With r2SCAN meta-GGA, we obtain for hexagonal SrNb6Sn6 [P6/mmm, #191] a volume of 21.9 A^3/atom. With r2SCAN meta-GGA, we obtain for monoclinic Sr3AuGe3 [C2/m, #12] a volume of 27.2 A^3/atom. Calculations on Au2Ga [Cmc21] with r2SCAN meta-GGA yield a volume of 17.2 A^3/atom. In the lab, Au2Ga (Cmc21) shows a volume of 16.81 Å³/atom (diffraction). Calculations on TlTaO4 [P2/c] with r2SCAN meta-GGA yield a volume of 12.8 A^3/atom.